First-principles data

[GLLB-SC] Ga₃PAsSb (Imm2): hole effective mass (harmonic mean over directions) = 0.114 m₀
[DFT-PBE] SrPbGeO4 (P212121), +1.5% biaxial strain in the (010) plane (remark: doubtful): hole effective mass (harmonic mean over directions) = 2.005 m₀
[DFT-PBEsol] Al₃Sc₄N₇ (R-3m): hole effective mass (harmonic mean over directions) = 0.437 m₀
[DFT (r2SCAN)] Pb2ZrTiO6 (P4/mmm), at 12 GPa: hole effective mass (harmonic mean over directions) = 0.436 m₀
[DFT (LDA)] Zn₆CdMgO₈ (Cm), -0.5% biaxial strain in the (001) plane: hole effective mass (harmonic mean over directions) = 0.511 m₀
[r2SCAN+rVV10] In₂YN₃ (P-3m1) (remark: doubtful): hole effective mass (harmonic mean over directions) = 0.662 m₀
[DFT (LDA)] Ga₄PAs₃ (Cm): hole effective mass (harmonic mean over directions) = 0.109 m₀
[PW91] Pb2ZrSnO6 (I4mm) (remark: doubtful): hole effective mass (harmonic mean over directions) = 1.044 m₀
[SCAN] zinc-blende InP (F-43m), +2% biaxial strain in the (001) plane, other dimensions held: hole effective mass (harmonic mean over directions) = 0.094 m₀ [measured: unstrained InP (F-43m): hole mass = 0.42 m_e (density-of-states)]
[WC] GeZrO₄ (Pmmn): hole effective mass (harmonic mean over directions) = 1.456 m₀
[LAK] SnSiO4 (Cc), -1.2% uniaxial strain along [010] (remark: doubtful): hole effective mass (harmonic mean over directions) = 3.875 m₀
[DFT-PBEsol] Al₃AsSb₂ (P3m1): hole effective mass (harmonic mean over directions) = 0.182 m₀, isotropic shear modulus μ (Hill approximation) = 31.16 GPa, E_Hill = 79.32 GPa, elastic tensor component C11 = 104.3 GPa, elastic tensor component C12 = 36.54 GPa
[GLLB-SC] 2H-WSe2 (P63/mmc): hole effective mass (harmonic mean over directions) = 0.860 m₀ [measured: WSe2 (monolayer, P63/mmc): hole mass = 0.45 m_e (monolayer, temperature dependence of Shubnikov-de Haas oscillation amplitude)]
[revTPSS] Al₂B₃N₄P (Imm2), +2.25% shear strain between [001] and [100] (remark: doubtful): hole effective mass (harmonic mean over directions) = 0.403 m₀
[r2SCAN+D3(BJ)] SiWO₅ (I4mm) (remark: doubtful): hole effective mass (harmonic mean over directions) = 1.343 m₀
[DFT (r2SCAN)] nitratine (nitrate of soda), at 4 GPa (remark: doubtful): hole effective mass (harmonic mean over directions) = 6.399 m₀
[DFT-PBE] MgZn5O6 (Cm), -0.8% biaxial strain in the (001) plane: hole effective mass (harmonic mean over directions) = 0.591 m₀, strain-induced change in total energy = 0.909 meV per atom, ⟨σ∥⟩ (tension positive) = -1.363 GPa
[PBEsol+D3(BJ)] GaIn₃S₆ (R3): hole effective mass (harmonic mean over directions) = 0.654 m₀
[DFT (LDA)] AlGa₃N₄ (Pm), +1.5% shear strain between [010] and [001]: hole effective mass (harmonic mean over directions) = 0.577 m₀
[DFT-PBEsol] Zn₄CdMgO₆ (P2/m), -0.8% biaxial strain in the (001) plane (remark: doubtful): hole effective mass (harmonic mean over directions) = 0.705 m₀
[GFN1-xTB (tight binding)] MoWS₂Se₂ (P-6m2) (remark: doubtful: it relaxed to a cell whose proportions differ from the given one's by over 8%): hole effective mass (harmonic mean over directions) = 1.087 m₀, isotropic shear modulus μ (Hill approximation) = 33.04 GPa, E_Hill = 82.71 GPa, elastic tensor component C11 = 166.1 GPa, elastic tensor component C12 = 30.75 GPa
[DFT (r2SCAN)] manganese(IV) oxide (P4₂nm), -0.5% uniaxial strain along [110]: hole effective mass (harmonic mean over directions) = 1.709 m₀, maximum local spin moment = 2.386 Bohr magnetons, strain-induced change in total energy = 0.338 meV per atom, tension-positive uniaxial stress = -2.380 GPa [measured: unstrained MnO2 (rutile, P42/mnm): ordered moment = 2.34 μB (for Mn, neutron scattering)]
[DFT-PBEsol] ditantalum pentoxide (Cm), +3% shear strain between [010] and [001]: hole effective mass (harmonic mean over directions) = 2.304 m₀, strain-induced change in total energy = 2.282 meV per atom, shear component of the stress tensor = 1.872 GPa
[revTPSS] 15R-carborundum: hole effective mass (harmonic mean over directions) = 0.610 m₀ [measured: SiC (4H, P63mc): hole mass = 1 m_e (300 K)]
[PBE+U] TaLi₂SbO₆ (R-3): hole effective mass (harmonic mean over directions) = 2.041 m₀
[DFT (LDA)] Mg₄Cd₃O₇ (Imm2): hole effective mass (harmonic mean over directions) = 1.316 m₀
[LAK] SnPb₂S₂Te (Imm2): hole effective mass (harmonic mean over directions) = 0.100 m₀
[DFT-PBE] Ga₃ScO₆ (R3) (remark: doubtful): hole effective mass (harmonic mean over directions) = 2.353 m₀
[DFT (r2SCAN)] ScInN₂ (P3m1) (remark: doubtful): hole effective mass (harmonic mean over directions) = 0.584 m₀
[DFT (LDA)] stannic sulfide (I4/m), -0.75% uniaxial strain along [001] (remark: doubtful: the gap is so narrow that the bands may be inverted): hole effective mass (harmonic mean over directions) = 0.951 m₀
[DFT-PBE] ZnCd₂BeSe₄ (Pm), +0.75% biaxial strain in the (100) plane: hole effective mass (harmonic mean over directions) = 0.280 m₀, strain-induced change in total energy = 0.696 meV per atom, ⟨σ∥⟩ (tension positive) = 0.677 GPa
[DFT-PBEsol] LiPt2S3 (R-3m): hole effective mass (harmonic mean over directions) = 0.726 m₀, isotropic shear modulus μ (Hill approximation) = 14.62 GPa, E_Hill = 39.93 GPa, elastic tensor component C11 = 115.0 GPa, elastic tensor component C12 = 44.85 GPa